Simulation summary

| Compound | Space group | Case | Functional | Remark | Result | measured |
|---|---|---|---|---|---|---|
| TiS2Br2 | C2/m | on the lattice of ZrS2Br2 | DFT (LDA) | - | calculated minimum direct band gap 0.772 eV | - |
| AsO6SbSr | P312 | - | DFT-PBEsol | - | V/N 13.6 Å3/atom | - |
| Nb3PdO8 | Cm | - | DFT-PBEsol | - | density of electronic states g(E) within roughly 0.4 eV on either side of the Fermi level 0.225 states/eV per atom | - |
| HfSe4Sn | P-42c | - | DFT-PBEsol | - | V/N 30.0 Å3/atom | - |
| CaTiN2 | I41/amd | - | DFT-PBEsol | - | formation energy per atom -1.37 eV per atom | - |
| Cu2GaInSe2Te2 | C2 | - | SevenNet-l3i5 (machine-learned potential) | - | Voigt–Reuss–Hill shear modulus 19.53 GPa; aggregate Young's modulus Y (VRH) 52.07 GPa; Voigt-Reuss-Hill Poisson ratio ν_VRH 0.333; longitudinal sound speed in the polycrystalline material 3.719 km/s; shear sound speed (polycrystalline) 1.862 km/s; θ_D^el 208.1 K | - |
| barium carbide | C2/c | - | DFT (LDA) | - | formation energy per atom 0.22 eV per atom | BaC2 (I4/mmm): formation enthalpy = -74.9 kJ/mol, or -0.259 eV/atom (298.15 K) |
| CuPt | Pmma | - | RPA@r2SCAN | doubtful: it includes the strain energy of another functional's geometry | formation energy per atom -0.12 eV per atom | - |
| Co3AgCu2Au2 | R3m | - | DFT-PBEsol | - | calculated electronic band gap 0.00 eV | - |
| RuNi4Al5 | P4/mmm | - | DFT (LDA) | - | density of electronic states g(E) within roughly 0.2 eV on either side of the Fermi level 0.458 states/eV per atom | - |
| Co7Fe2Pt3 | Cm | in the unit cell of Fe2Co7Ni3 | DFT-PBEsol | - | mean nearest-neighbor separation 2.356 Å; average distance from the Pt site to its 12 nearest neighbors 2.518 Å | - |
| AgAuCs2P2Rb2 | C2 | - | DFT-HSE06 | - | calculated minimum direct band gap 1.627 eV; hole conductivity effective mass (directional harmonic mean) 1.607 m_e | - |
| CH7Al3O | P-1 | in the unit cell of CH7Ga3O | rVV10 | - | hole conductivity effective mass (directional harmonic mean) 1.099 m_e | - |
| Cr2Mo3 | P4/mmm | uniaxial strain ε = +2.4% along [001] | DFT-PBEsol | - | density of electronic states g(E) within roughly 0.2 eV on either side of the Fermi level 0.672 states/eV per atom; strain-induced change in total energy 8.875 meV atom⁻¹; uniaxial stress (+ tensile, − compressive) 8.817 GPa | - |
| Cr4MoN3 | P63/mmc | - | DFT-HSE06 | - | magnetic moment 0.06 Bohr magnetons per atom | - |
| Hf3Se3Te5Zr | P3m1 | - | optPBE-vdW | - | density of electronic states g(E) within roughly 0.4 eV on either side of the Fermi level 0.254 states/eV per atom | - |
| Cs4MgCdPb2 | C2/m | - | PET-MAD-S 1.6+D3(BJ) (machine-learned potential) | - | frequency of the lowest Γ-point optical mode (negative values denote imaginary frequencies) 30.69 1/cm | - |
| Ba6O8Sn | Fm-3m | under biaxial strain of +1.5% in the (001) plane | rigid-ion Morse (force field) | - | V/N 21.4 Å3/atom | - |
| LuScSi2 | Amm2 | - | PET-OMat-S (machine-learned potential) | - | V/N 19.2 Å3/atom | - |
| beta-copper gallium oxide | - | - | DFT-r2SCAN | - | median energy of optical transitions 4.425 eV | - |
| Cd2O8Sn3 | C2/m | - | PBE0 | - | calculated electronic band gap 3.57 eV | - |
| MnP-type MoAs | Pnma | +4.5% shear strain between [001] and [010] | DFT-PBEsol | - | density of electronic states g(E) within roughly 0.2 eV on either side of the Fermi level 0.588 states/eV per atom; strain-induced change in total energy 7.176 meV atom⁻¹; shear stress 3.006 GPa | - |
| TiNb2Ge2 | P4/mbm | - | DFT-PBEsol | - | V/N 16.1 Å3/atom | - |
| inverse trirutile Cr2O6Te | - | spins antiparallel between neighbouring (100) planes | DFT-PBEsol | - | V/N 10.4 Å3/atom | Cr2O6Te (P42/mnm): volume = 10.35 Å³/atom (diffraction) |